DFT results

At the GGA-PBEsol level, In$_3$CuCo (P3m1) shows a density of states within about 0.2 eV of the Fermi level of 0.379 states/eV per atom, a shear modulus (Hill average) of 48.45 GPa, a Young's modulus (Hill average) of 125.5 GPa, an elastic constant C11 of 157.1 GPa, an elastic constant C12 of 79.12 GPa and an elastic constant C13 of 61.17 GPa.
According to r²SCAN, CuIn$_2$Co (P4/mmm) (remark: not the ground state; without LO-TO splitting) has a top optical phonon of 182 cm-1.
According to PET-MAD-S 1.6 (machine-learned potential), GaIn$_5$Sb$_6$ (P3m1) has a bulk modulus of 44 GPa.
At the GGA-PBEsol level, AlRhCaSi$_2$ (I$\bar{4}$m2) shows an elastic constant C33 of 233.2 GPa, an elastic constant C44 of 76.19 GPa, a Poisson's ratio (Hill average) of 0.262, a longitudinal speed of sound in a polycrystal of 6.677 km/s, a transverse speed of sound in a polycrystal of 3.792 km/s and an elastic Debye temperature of 491.6 K.
At the r²SCAN level, Co2HfGa (P4/mmm) (+1.5% biaxial strain in the (001) plane) (remark: doubtful) shows an energy relative to the unstrained cell of 3.292 meV/atom.
According to r²SCAN, Mg2Ga3 (R-3m) has an energy of formation of -0.1 eV/atom.
According to AM05, Au2HgSnTe4 (I-42m) (remark: doubtful: it includes the strain energy of another functional's geometry) has an energy of formation of -0.1 eV/atom.
According to LDA, silicon carbide (SiC) (P3m1) (+3% biaxial strain in the (11-20) plane) (remark: without LO-TO splitting) has a top optical phonon of 869 cm-1. Experimentally, unstrained SiC (3-layer polytype, F-43m) has a highest zone-centre phonon of 795 cm⁻¹ (Raman).
According to HSE06, MnWV4 (I-4m2) has a calculated band gap of 0.0 eV.
According to MACE-MPA-0 (machine-learned potential), Sn$_2$YCa (P4/mmm) has a bulk modulus of 46 GPa.
At the GGA-PBEsol level, AlPTe$_3$Se (P1) shows a volume of 30 Å³/atom.
At the r²SCAN level, NbPbNO$_2$ (I4cm) shows a lattice constant a of 5.524 Å, a lattice constant c of 9.221 Å, a density of 8.170 g/cm³, a mean distance to the nearest neighbour of 2.029 Å and a mean distance from Pb to its 10 nearest neighbours of 2.846 Å.
At the B3LYP level, Zn$_2$Mg$_2$OTe$_3$ (Cm) shows a calculated band gap of 1.1 eV.
At the PET-OMat-S (machine-learned potential) level, Ni$_4$PdCr (F$\bar{4}$3m) (on the lattice of WPdNi4) shows a lowest optical phonon at the zone centre (negative if imaginary) of 49.23 cm⁻¹.
At the GGA-PBEsol level, Mn6Zn2CN (Fm-3m) shows an energy of formation of -0.2 eV/atom.
At the TM level, AlGa$_3$As$_2$Sb$_2$ (Pmm2) (+1.6% biaxial strain in the (100) plane) shows an energy relative to the unstrained cell of 5.966 meV/atom and a mean in-plane stress, positive in tension of 2.240 GPa.
At the HSE03 level, MnP-type nickel monosilicide (Pnma) shows a calculated band gap of 0.0 eV. As measured, NiSi (Pnma) has a band gap of 0 eV (metallic, no gap).
According to GGA-PBEsol, MoMgN$_2$ (P6$_3$/mmc) (+0.8% uniaxial strain along [11-20]) (remark: without LO-TO splitting) has a top optical phonon of 778 cm-1.
At the AM05 level, Zn$_2$TaSi (P4/mmm) shows a density of states within about 0.2 eV of the Fermi level of 0.462 states/eV per atom and a mean Fermi velocity of 5.824 10⁵ m/s.
At the GGA-PBEsol level, Hg$_3$Cd$_3$Se$_2$S$_4$ (Cm) shows a volume of 26 Å³/atom.
According to PET-OMat-S (machine-learned potential), Al$_4$PN$_3$ (Pm$\bar{3}$m) has a volume of 11 Å³/atom.
According to PET-MAD-S 1.6+D3(BJ) (machine-learned potential), VMg$_2$N$_3$ (C2/c) (remark: without LO-TO splitting) has a top optical phonon of 772 cm-1.
At the r²SCAN level, Cs2PuBr3Cl3 (P1) shows a calculated band gap of 0.7 eV.
At the r²SCAN level, ZrCuGa2 (P4/mmm) (at 1.5 GPa) shows a volume of 16 Å³/atom.